Computed values

Within PET-MAD-S 1.6 (machine-learned potential), Al3GaIn2P6 in P31m is found to have a mean atomic volume of 22.1 Å^3/atom. Within PBEsol, Sr2Cu3O5 in Immm is found to have a mean atomic volume of 12.2 Å^3/atom. β-GaN was studied in LDA, where its mean atomic volume equals 11.2 Å^3/atom. In experiments on GaN (P63mc), the volume is 11.52 Å³/atom (diffraction). Within r2SCAN+rVV10, ReSTe in R3m is found to have a mean atomic volume of 20.8 Å^3/atom. As measured, ReSTe (F-43m) has a volume of 21.11 Å³/atom (296 K, diffraction). AgCs2F6Y in Fm-3m was studied in SevenNet-l3i5 (machine-learned potential), where its mean atomic volume equals 20.7 Å^3/atom. sphalerite TeZn was studied in PBE+D3(BJ), where its mean atomic volume equals 28.0 Å^3/atom. In the lab, it shows a volume of 28.22 Å³/atom (diffraction). Within PBE, SnGe in P21/m is found to have a mean atomic volume of 30.0 Å^3/atom. Within PET-MAD-S 1.6+D3(BJ) (machine-learned potential), In2Sb2Se3Te3 in Cm is found to have a mean atomic volume of 28.8 Å^3/atom.